Simulation summary

| formula | space group | system | method | remark | result | measured |
|---|---|---|---|---|---|---|
| BaCaZn2Ge2 | P-3m1 | on the lattice of BaCaZn2Sn2 | HSE06 | - | calculated Eg 0.0 eV | - |
| LaAuPd2 | R3m, No. 160 | using the LaAuCu2 cell parameters | revTPSS | - | calculated Eg 0.0 eV | - |
| GaAl3AsSb3 | R3m, No. 160 | uniaxial strain ε = -3% along [1-100] | PET-OMat-S+D3(BJ) (machine-learned potential) | without LO-TO splitting | highest-frequency Γ mode without LO–TO splitting 365 cm⁻¹ | - |
| CsVF3 | Pm-3m | - | PBEsol | - | formation energy per atom -2.6 eV per atom | - |
| MgSnO2 | I4mm, No. 107 | - | MACE-MPA-0 (machine-learned potential) | - | cell volume per atom 17 A^3/atom | - |
| In3Ge | I4/mmm, No. 139 | - | HSE06 | doubtful: it relaxed to a cell whose proportions differ from the given one's by over 8% | mean density of states in a window of roughly ±0.2 eV centred on EF 0.431 states/eV per atom; average Fermi velocity 10.04 10⁵ m/s | - |
| RuTi3CN | Amm2, No. 38 | - | HISS | - | calculated Eg 0.0 eV | - |
| GaAlBAs3 | P3m1, No. 156 | pressurized to 2.5 GPa | PET-OMat-S (machine-learned potential) | - | cell volume per atom 20 A^3/atom | - |
| ZnCdHg2SeTe3 | Pmm2, No. 25 | - | HSE06 | - | lowest zone-center optical phonon frequency (negative if imaginary) 25.57 cm⁻¹ | - |
| 3R-TaSe2 | R3m | +1.5% shear strain between [1-100] and [11-20] | r2SCAN+D3(BJ) | - | mean density of states in a window of roughly ±0.2 eV centred on EF 0.762 states/eV per atom; average Fermi velocity 2.743 10⁵ m/s; E_strain 0.919 meV/atom; stress in shear 0.874 GPa | - |
| InGa3AlP5 | Imm2 | - | PBEsol | - | bulk modulus K 81 GPa | - |
| YHf2N3 | P-3m1 | - | HSE06 | - | bulk modulus K 244 GPa | - |
| SrAuPtSi2 | I-4m2 | - | r2SCAN+SOC | - | mean density of states in a window of roughly ±0.2 eV centred on EF 0.439 states/eV per atom | - |
| ScGaAlN3 | Imm2 | at 5 GPa | PBEsol | - | lowest zone-center optical phonon frequency (negative if imaginary) 172.7 cm⁻¹; average κL at 300 K 10.93 W/mK; mean κ_lat of the monoisotopic crystal at T = 300 K 10.96 W/mK | - |
| CaMnF6 | R-3 | -3% uniaxial strain along [0001] | LDA | - | net magnetization 0.4 Bohr magnetons per atom | - |
| wurtzite ZnSe | P63mc | -4.5% biaxial strain in the (10-10) plane | PET-OMAD-S (machine-learned potential) | - | cell volume per atom 21 A^3/atom | unstrained ZnSe (P63mc): volume 22.39 Å³/atom (diffraction) |